DFT results

SrCa3Sn4O12 (space group Pm) was studied in DFT-HSE06, where its computed least direct gap equals 4.19 eV and its computed band gap with spin-orbit coupling equals 4.07 eV.

Within DFT-HSE06, triclinic Na2Al2Te3S (space group P1) is found to have a computed least direct gap of 2.98 eV.

In the lab, LiGe2N3 (Cmc21) shows a band gap of 4.16 eV. orthorhombic LiGe2N3 (space group Cmc21) was studied in DFT-HSE06, where its computed least direct gap equals 4.43 eV, its computed band gap with spin-orbit coupling equals 4.43 eV, its density equals 4.87 g/cm³ and its energy above competing phases equals -114 meV/atom.

Within DFT-r2SCAN, orthorhombic BaZn2O3 (barium zinc oxide) (space group Immm) is found to have a computed least direct gap of 2.64 eV.

GaCrO3 (space group R-3) was studied in DFT-HSE06, where its computed least direct gap equals 5.12 eV.

Within DFT-HSE06, stannite CuZn2GaSe4 is found to have a computed least direct gap of 1.80 eV.

Within DFT-HSE06, rhombohedral CdGa4As4Se (space group R3m) is found to have a computed least direct gap of 1.06 eV, a computed band gap with spin-orbit coupling of 0.94 eV, a density of 5.33 g/cm³ and an energy above competing phases of 26 meV/atom.

tetragonal Li2CaGeO4 (space group I-42m) was studied in DFT-r2SCAN, where its computed least direct gap equals 5.13 eV.

Within r²SCAN+U, NiV2Te2O10 (space group P-1) is found to have a computed least direct gap of 2.32 eV and a computed band gap with spin-orbit coupling of 2.15 eV.

monoclinic SrHfGeO5 (space group C2/c) was studied in DFT-HSE06, where its computed least direct gap equals 5.49 eV, its density equals 6.18 g/cm³ and its energy above competing phases equals -17 meV/atom.

Within r²SCAN+U, orthorhombic CaMoO3 (calcium molybdenum oxide) (space group Pnma) is found to have a computed least direct gap of 1.29 eV.

orthorhombic AlI2Cl5 (space group Pmn21) was studied in DFT-HSE06, where its computed least direct gap equals 2.64 eV and its computed band gap with spin-orbit coupling equals 2.42 eV.

Within DFT-HSE06, orthorhombic Rb2PdP2 (rubidium palladium phosphide) (space group Cmcm) is found to have a computed least direct gap of 2.14 eV, a computed band gap with spin-orbit coupling of 1.82 eV, a density of 3.84 g/cm³ and an energy above competing phases of -114 meV/atom.

tetragonal AgHg2InSe4 (silver mercury indium selenide) (space group I-42m) was studied in DFT-HSE06, where its computed least direct gap equals 0.36 eV.

Experiment gives Cu3AsSe4 (I-42m) a band gap of 0.88 eV (298 K). Experiment gives Cu3AsSe4 (sphalerite) a density of 5.61 g/cm³ (experimental). Cu3AsSe4 (space group Pmn21) was studied in r²SCANh, where its computed least direct gap equals 0.23 eV, its density equals 5.68 g/cm³ and its energy above competing phases equals -25 meV/atom.

Measurements on LaZnPO (P4/nmm) find a band gap of 1.5 eV (approximate). tetragonal LaZnPO (space group P4/nmm) was studied in DFT-HSE06, where its computed least direct gap equals 1.48 eV, its density equals 5.73 g/cm³ and its energy above competing phases equals -102 meV/atom.